Calculated properties

Formula  Space group  System  Functional  Remark  Result  experimental value
CaZr2TeO8  Cmmm  +3% biaxial strain in the (001) plane, other dimensions held  HSE06+BSE  -  ground-state direct-exciton binding energy 0.781 eV; 589 nm refractive index with excitonic contributions included 2.082  -
W2P3  P-6m2  -  r²SCAN  doubtful  c-axis resistivity–mean free path product 61.99 10⁻¹⁶ Ω m²  -
WNbS2Se2  R3m  -  r²SCAN+rVV10  without LO-TO splitting  maximum zone-center phonon frequency (no LO-TO splitting) 409 cm⁻¹  -
TaCoGe  P4/nmm  -0.75% uniaxial strain along [001]  PBEsol+DMFT  -  largest paramagnetic-state d-shell local moment at long times 0.127 μ_B; highest instantaneous on-site magnetic moment of the d electrons 1.392 μ_B; m*/m_band 1.222  -
AgGe2P3  Cm  -  vdW-DF2  -  D(E) averaged from about 0.4 eV below to about 0.4 eV above EF 0.187 states/eV per atom  -
coesite (SiO2)  C2/c  -0.5% biaxial strain in the (010) plane  r²SCAN  -  maximum first-shell Si–neighbour separation r_max 1.624 Å; lattice strain Δd/d0 of the (010) planes 0.259 %  -
ScZn2SbO6  R3  -  GGA-PBEsol  -  ε(0) 20  -
RbK3Br4F4  Amm2  -  optB88-vdW  -  hole effective mass (harmonic mean over directions) 1.778 m₀; E_mix (ref. KBrF and RbBrF, both I4/mmm) 4.670 meV/atom  -
MgHgZn2O4  Pmm2  -  GGA-PBEsol  -  bulk modulus K 123 GPa  -
ScPdCuZn  F-43m  -  HSE03+SOC  -  D(E) averaged from about 0.2 eV below to about 0.2 eV above EF 0.458 states/eV per atom; Fermi velocity averaged over the Fermi surface 7.109 10⁵ m/s  -
Rb2ThCl4IBr  Cm  -  PET-OMat-S (machine-learned potential)  without LO-TO splitting  maximum zone-center phonon frequency (no LO-TO splitting) 280 cm⁻¹  -
VCoSi  P-62m  -  AM05  -  net spin moment 0.0 μB per atom  -
YLuAl6  P-6m2  -  PET-OMat-S (machine-learned potential)  -  bulk modulus K 70 GPa  -
YGaCO  P6_3mc  -  HSE  -  enthalpy of formation -1.5 eV atom⁻¹  -
Al2In2P2AsSb  P1  -  PBEsol+D3  -  electron effective mass m* 0.10 m₀  -
Rb2K2AuICl2  P2/m  -  DFT-LDA  doubtful: it includes the strain energy of another functional's geometry  enthalpy of formation -1.5 eV atom⁻¹  -
Y2AlSi2  C2/m  -  PET-OMAD-S (machine-learned potential)  -  atomic volume 20 Å^3/atom  Y2AlSi2 (Immm): volume = 20.17 Å³/atom (diffraction)
Cs2NaAsBr2Cl4  I4/mmm  -  DFT-LDA  -  hole effective mass (harmonic mean over directions) 2.368 m₀; Hill shear modulus 13.78 GPa; VRH-averaged elastic modulus E 35.33 GPa; Γ-point frequency of the computational cell's topmost phonon branch 272.1 cm⁻¹; Hill-averaged Poisson ratio 0.282; polycrystalline longitudinal elastic wave velocity vl 3.403 km s⁻¹  -
NaLi3B2F10  C2/m  +1% biaxial strain in the (001) plane  PET-OMat-S (machine-learned potential)  -  atomic volume 12 Å^3/atom  -
Al2NP  P3m1  +0.8% biaxial strain in the (11-20) plane  r²SCAN  -  lattice strain Δd/d0 of the (11-20) planes -0.529 %  -
Zr2PtS6  P-3m1  +2% uniaxial strain along [1-100]  HSE06+D3  -  computed minimum direct band gap 1.988 eV; strain energy per atom 3.858 meV/atom; uniaxial tensile stress (negative in compression) 2.946 GPa  -
Y4Se5S  P-1  -  PET-MAD-S 1.6 (machine-learned potential)  -  enthalpy of formation -2.2 eV atom⁻¹  -
ordered Mg0.25Hg0.75Te  P-43m  -  HSE  doubtful: it includes the strain energy of another functional's geometry  E_mix (ref. HgTe and MgTe, both F-43m) 8.716 meV/atom  -
Zn2Cd3In2S8  F222  -  GGA-PBEsol  -  enthalpy of formation -0.7 eV atom⁻¹  -